Task: estimate the r2SCAN result for La2Pa6As7 [Fm-3m].
Answer: magnetic moment 0.00 Bohr magnetons per atom

Task: estimate the r2SCAN result for CaTaSbO6 [P312].
Answer: formation energy per atom -2.62 eV/atom

Task: estimate the r2SCAN+rVV10 result for K3Cu3As2 [R-3m, no. 166].
Answer: calculated density 3.99 g cm⁻³, energy relative to competing phases -6 meV per atom and crystal binding energy relative to isolated atoms 3.04 eV/atom

Q: What does r2SCAN give for B20 PtGa?
A: The magnetic moment is 0.00 Bohr magnetons per atom.

Task: estimate the r2SCAN+rVV10 result for Ba4Ge4H [Pmmn, no. 59].
Answer: formation energy per atom -0.68 eV/atom

Q: What does r2SCAN give for Ba2ErSbO6 [Fm-3m]?
A: The average volume per atom is 14.8 Å^3/atom.
Measurements on it find a volume of 14.80 Å³/atom (diffraction).

Task: estimate the r2SCAN result for DyMo2Ga4 [I4/mmm].
Answer: formation energy per atom -0.41 eV/atom

Task: estimate the r2SCAN result for MgTeF6 [R-3].
Answer: average volume per atom 14.3 Å^3/atom

Task: estimate the HSE06 result for YOF [P-3m1].
Answer: calculated E_g 6.59 eV
Experiment gives YOF (R-3m) a band gap of 7.2 eV (powder).

Q: What does PBE give for CsCl-type ScIr?
A: The average volume per atom is 16.8 Å^3/atom.
In experiments on ScIr (Pm-3m), the volume is 16.48 Å³/atom (diffraction).

Q: What does r2SCAN give for ZrIn2 [I41/amd, no. 141]?
A: The formation energy per atom is -0.40 eV/atom.
In the lab, it shows a formation enthalpy of -114.6 kJ/mol, or -0.3959 eV/atom (298 K, drop solution calorimetry in liquid aluminium).

Task: estimate the HSE06 result for InSI (indium sulfide iodide) [P21/c, no. 14].
Answer: calculated E_g 2.90 eV

Task: estimate the r2SCAN+rVV10 result for NaGaCl2 [Cmcm, no. 63].
Answer: calculated density 2.97 g cm⁻³, energy relative to competing phases 121 meV per atom and crystal binding energy relative to isolated atoms 3.14 eV/atom

Task: estimate the HSE06 result for ordered BeTe0.25Se0.75 [P-43m, no. 215].
Answer: calculated direct gap E_g^dir 2.81 eV

Q: What does HSE06 give for TlCl3 [P-62c]?
A: The calculated direct gap E_g^dir is 2.57 eV.

Q: What does r2SCAN+rVV10, averaged at 300 K give for TlBeF5 [I-4]?
A: The average hole effective mass is 2.49 m0.

Q: What does r2SCAN+rVV10 give for EuScBi [I4/mmm, no. 139]?
A: The formation energy per atom is -0.86 eV/atom.

Task: estimate the r2SCAN result for the (103) Li2BaO2 surface [I4/mcm, no. 140].
Answer: ionization potential (IP) 3.40 eV

Q: What does r2SCAN give for Li3AgCl4 [R3m, no. 160]?
A: The formation energy per atom is -1.64 eV/atom.

Task: estimate the r2SCAN with broken-symmetry determinants result for the neutral charge state of OV in 3C-SiC under an applied strain of (0, 0, −2)%.
Answer: singlet energy relative to the triplet 0.19 eV

Task: estimate the r2SCAN result for LiBa2Pt2 [C2/c].
Answer: calculated density 8.58 g cm⁻³, energy relative to competing phases 40 meV per atom, crystal binding energy relative to isolated atoms 4.10 eV/atom and D(E_F) 0.42 per eV per atom

Task: estimate the r2SCAN result for PaOsSi3 [I4mm, no. 107].
Answer: calculated density 9.83 g cm⁻³, energy relative to competing phases 27 meV per atom, crystal binding energy relative to isolated atoms 6.23 eV/atom and D(E_F) 0.51 per eV per atom

Q: What does VASP (PBEsol with hybrid band edges) give for CuGaSe2, doped with 10^16 cm⁻³ Na, grown at 600 °C with anion share 1 and copper share 1?
A: The log₁₀ of the free-hole density n_h in cm⁻³ is 17.69, the log10(compensating charge concentration [cm^-3]) is 19.79 and the supersaturation Δμ is -0.510 eV.

Q: What does r2SCAN give for YAl2Si2 [P-3m1]?
A: The magnetic moment is 0.00 Bohr magnetons per atom.